Simulation summary

crystal; space group; case; method; remark; result; experiment
orthorhombic ordered W0.5Mo0.5Se2; Pmmn; +1% isotropic strain within the (010) plane; PBE+D3(BJ); -; "lattice constant a 3.313 Å; lattice constant b 12.71 Å; lattice constant c 5.739 Å; density 8.189 g/cm³; mean distance to the nearest neighbour 2.537 Å; shortest distance from Mo to its first shell of neighbours 2.536 Å"; -
trigonal PbSi5C6; P3m1; -; PBE+rVV10L; doubtful: it includes the strain energy of another functional's geometry; formation energy 0.18 eV/atom; -
orthorhombic TiSi; Cmmm; -; revPBE; -; "density of states within about 0.2 eV of the Fermi level 0.564 states/eV per atom; mean Fermi velocity 4.704 10⁵ m/s"; -
monoclinic ZrO2; P21/c; -; rigid-ion Morse (force field); -; volume 11.8 Å³/atom; volume 11.73 Å³/atom (298 K, diffraction)
tetragonal ordered Ga0.5Al0.5As; P-4m2; in the GaAlP2 lattice; HSE; -; computed smallest direct gap 1.940 eV; -
Ge2CO6; C222; -; HSE06@PBE; -; computed band gap 5.34 eV; -
trigonal MgBaAg2P2O8; P-3m1; -; SevenNet-0+D3(BJ) (machine-learned potential); -; "shear modulus (Hill average) 33.59 GPa; Young's modulus (Hill average) 90.24 GPa; elastic constant C11 163.1 GPa; elastic constant C12 81.54 GPa; elastic constant C13 63.43 GPa; elastic constant C33 130.7 GPa"; -
rhombohedral SnGaB2; R-3m; external pressure of 7.5 GPa; GGA-PBE; -; "lattice constant a 3.358 Å; lattice constant c 15.88 Å; density 6.745 g/cm³; mean distance to the nearest neighbour 2.309 Å; mean distance from the B site to its 6 nearest neighbours 2.351 Å"; -